crystal & space group & functional & remark & theoretical band gap [eV] & experiment \\
\hline
NH4Ge3O4(BO4) & P-1 & HSE06 & - & 5.30 & - \\
BaCaFe$_{4}$O$_{8}$ & P$\bar{3}$1m, trigonal & HSE06 & - & 4.74 & - \\
AlCsF$_{6}$K$_{2}$ & P2$_{1}$/c, monoclinic & HSE06 & - & 8.34 & - \\
Cl$_{6}$ErMgNa & P$\bar{3}$1c, trigonal & HSE06 & 4f levels left out & 6.63 & - \\
CdMg$_{3}$O$_{4}$ & Pmmm, orthorhombic & r2SCAN & - & 2.57 & - \\
paratellurite (O$_{2}$Te) & - & GW (G0W0@r2SCAN) & - & 4.56 & optical gap 3.69 eV (from a Tauc plot for an indirect gap, at room temperature, by diffuse reflectance, on a powder) \\
AcF$_{6}$Fr$_{2}$Na & Fm$\bar{3}$m, cubic & r2SCAN & - & 6.65 & - \\
B$_{2}$Li$_{3}$O$_{6}$Sc & P2$_{1}$/c, monoclinic & HSE06 & - & 6.70 & - \\